Computed values

Q: What does r2SCAN-L give for tetragonal Pd3Mo in I4/mmm (remark: doubtful: it includes the strain energy of another functional's geometry)?
A: The ΔHf is 0.00 eV per atom.

Task: estimate the DFT (LDA) result for tetragonal Co3Ta in I4/mmm (remark: doubtful: it includes the strain energy of another functional's geometry).
Answer: ΔHf -0.28 eV per atom

Q: What does DFT (r2SCAN) give for orthorhombic SnCdSe in Cmme?
A: The ΔHf is -0.20 eV per atom.

Q: What does rSCAN give for cubic Pd2HfCd in Fm-3m (remark: doubtful: it includes the strain energy of another functional's geometry)?
A: The ΔHf is -0.63 eV per atom.

Task: estimate the DFT (PBEsol) result for orthorhombic Ta2AsP in Imm2 (superlattice, 3/3 stacking).
Answer: ΔHf -0.80 eV per atom

Task: estimate the DFT (r2SCAN) result for rhombohedral Bi2SrHg4 in R-3m.
Answer: ΔHf -0.24 eV per atom

Task: estimate the GAM result for CuHg2GaSe4 in I-42m.
Answer: ΔHf -0.22 eV per atom

Task: estimate the DFT (PBEsol) result for tetragonal GaAlPt2Co2Mn2 in P-4m2 (superlattice, 1/1 stacking).
Answer: ΔHf -0.44 eV per atom

Task: estimate the DFT (PBEsol) result for tetragonal V2TaZrGe2 in P4mm.
Answer: ΔHf -0.58 eV per atom

Task: estimate the SCAN result for TaIrRhZn in I-4m2 (remark: doubtful: it includes the strain energy of another functional's geometry).
Answer: ΔHf -0.67 eV per atom

Task: estimate the DFT (r2SCAN) result for orthorhombic Rh2CaSrO2 in Pmmm (superlattice, 2/2 stacking).
Answer: ΔHf -1.41 eV per atom

Task: estimate the SevenNet-l3i5 (machine-learned potential) result for orthorhombic CoRhWMo in Pmmm (superlattice, 2/2 stacking).
Answer: ΔHf -0.07 eV per atom

Task: estimate the PET-OMAD-S (machine-learned potential) result for InAu2Sb in Amm2.
Answer: ΔHf -0.13 eV per atom

Q: What does MS-B86bl give for monoclinic AgCuRb4P2 in C2/m (superlattice, 1/1 stacking) (remark: doubtful: it includes the strain energy of another functional's geometry)?
A: The ΔHf is -0.27 eV per atom.

Q: What does SevenNet-l3i5 (machine-learned potential) give for Hg2OTe in I-42d (remark: doubtful: it relaxed to a cell whose proportions differ from the given one's by over 8%)?
A: The ΔHf is -0.13 eV per atom.

Q: What does MACE-MPA-0 (machine-learned potential) give for TiAg in Pmma?
A: The ΔHf is 0.09 eV per atom.
Experimentally, TiAg (P4/nmm) has a formation enthalpy of -3.199 kJ/mol (powder, direct synthesis calorimetry).